TiPtSi2 in P21/m, (010) surface, 5.6 Å film; PBEsol; density of electronic states g(E) within roughly 0.2 eV on either side of the Fermi level: 0.728 states/eV per atom
monoclinic Ta₆B₄AlSi in #12; PBE (remark: doubtful: it includes the strain energy of another functional's geometry); ΔHf: -0.44 eV/atom
triclinic B₃C₆PN₂ in #1, substitutional oxygen on the nitrogen site (O_N) (site 2 of 2), 1 in 8; HSE06@PBE (remark: doubtful); calculated maximum bandgap in the neighbourhood of the Fermi energy: 1.224 eV
TaSi3C4 in P3m1, neutral Ta-on-Si antisite (site 1 of 3), 32-atom cell; AM05; density of electronic states g(E) within roughly 0.4 eV on either side of the Fermi level: 0.229 states/eV per atom
O3-type NaCrS₂ in #166, neutral sulfur monovacancy (V_S), 28-atom cell; r2SCAN; mean radial shift ⟨Δr⟩ of the defect's first neighbours (negative if inward): 0.032 Å; max. displacement of host atoms: 0.042 Å
Bi2OS2 in P4/nmm, sheet, 2 layers; PBE+D3(BJ); calculated VBM–CBM gap: 0.67 eV; vs experimental value: bulk Bi2OS2 (tetragonal layered, CeOBiS2 type, P4/nmm): band gap = 0.99 eV (powder, diffuse reflectance)
monoclinic SnSiGe₂O₈ in #5; r²SCAN+D3(BJ) (remark: doubtful: it includes the strain energy of another functional's geometry); ΔHf: -2.00 eV/atom
(0001)-oriented dhcp Co surface, 9.9 Å film; PET-OMat-S (machine-learned potential); E_surf: 2.07 J/m²; vs experimental value: Co (Fm-3m): mean surface energy = 2.282 J/m² (high temperature, near melting point)
monoclinic Y₃ScGaInN₆ in #8; r2SCAN; calculated VBM–CBM gap: 1.50 eV
(100)-oriented tetragonal In₄GaAs₂Bi₃ surface in #119, 9.2 Å film; PBE; E_surf: 0.27 J/m²
MoS₂, isolated sheet; r2SCAN; electron affinity χ: 4.39 eV
calcite-type CoCO₃, neutral carbon monovacancy (V_C), 40-atom cell; PBE; mean radial shift ⟨Δr⟩ of the defect's first neighbours (negative if inward): 0.342 Å; max. displacement of host atoms: 0.355 Å